Computed values

optB88-vdW predicts that Sc5Sn3 (P63/mcm, No. 193) has an electronic density of states near the Fermi level (within about 0.4 eV) of 0.781 states/eV per atom. MACE-MPA-0 (machine-learned potential) predicts that Pd3Rh3SbBi5 (Cm, No. 8) (uniaxial ε_[010] = +2.4%, ε_⊥ = 0) has a strain energy E_s of 4.949 meV per atom and a uniaxial tensile stress (negative in compression) of 2.951 GPa. HSE06@PBE gives InGa2N3 (P63mc, No. 186) (uniaxial ε_[11-20] = +3%, ε_⊥ = 0) a computed direct band gap of 1.489 eV. PBE predicts that 6H-zinc sulfide ((0001) plane strained biaxially by -1.5%) has a (0001) out-of-plane strain of 0.912 %. PBE predicts that InGa3P3Sb (Pmm2, No. 25) (-2.4% strain applied along the [100] axis) has an electronic density of states near the Fermi level (within about 0.2 eV) of 0.048 states/eV per atom, a strain energy E_s of 4.574 meV per atom and a uniaxial tensile stress (negative in compression) of -2.345 GPa. MACE-MPA-0 (machine-learned potential) predicts that Fe3PtNi8 (Pmmm, No. 47) has a bulk modulus K of 215 GPa. PBEsol gives BaSrFeBiO6 (F-43m) (+1% uniaxial strain along [110]) (remark: not the ground state) a volume per atom of 14 A^3/atom. PBE gives NbZrN2 (P-6m2, No. 187) (remark: doubtful) a mean Fermi speed of 4.268 10⁵ m/s. WC predicts that MnFePtNi (Pmmm, No. 47) ((010) plane strained biaxially by +3%) (remark: not the ground state) has a net magnetic moment μ of 1.4 μB per atom. optB88-vdW predicts that Heusler LiAg2In has an E_form of -0.2 eV atom⁻¹. PBE gives LuGa2AlSe6 (R3, No. 146) a volume per atom of 23 A^3/atom. PBEsol gives PdNi (R-3m, No. 166) an E_form of 0.1 eV atom⁻¹. In the lab, CuScS2 (P3m1) shows a volume of 18.40 Å³/atom (diffraction). PBE predicts that CuScS2 (Pmn21, No. 31) has a volume per atom of 21 A^3/atom. PBEsol gives Ba2TiNbO6 (P4/mmm, No. 123) (using the Pb2TiNbO6 cell parameters) an electronic density of states near the Fermi level (within about 0.2 eV) of 0.194 states/eV per atom. PBE predicts that GeBiSb3Te7 (P3m1, No. 156) (remark: doubtful: it includes the strain energy of another functional's geometry) has an E_form of -0.1 eV atom⁻¹. PBEsol gives strontium aluminum tantalate (P4/mmm, No. 123) (at p = 2 GPa) a volume per atom of 12 A^3/atom. PBEsol gives a nanosheet of gallium(II) sulfide (in-plane strain: +4.5%, biaxial) (remark: doubtful) a directionally averaged hole effective mass (harmonic mean) of 1.748 m_0. PET-OMat-S (machine-learned potential) predicts that MoNi (P-6m2, No. 187) (remark: without LO-TO splitting) has a top zone-centre optical mode of 246 cm-1. HSE06@PBE gives SnGe2Si3N8 (Pm, No. 6) a computed VBM–CBM gap of 4.0 eV. PET-OMat-S+D3(BJ) (machine-learned potential) gives Mg3Zn5O8 (Cm, No. 8) (-0.5% strain applied along the [100] axis) a volume per atom of 12 A^3/atom. PBE predicts that LaZrC4 (C2/m, No. 12) has an E_form of -0.1 eV atom⁻¹. r2SCAN gives TaSbO5 (P1) (P1 order with 67% unlike pairs) a relative energy E_rel (reference: Pm ordering) of -13.16 meV per atom. LDA (VWN) predicts that SrFI (P4/nmm, No. 129) has a computed direct band gap of 4.146 eV. PBE gives LaAl2BO6 (R32) an E_form of -2.6 eV atom⁻¹.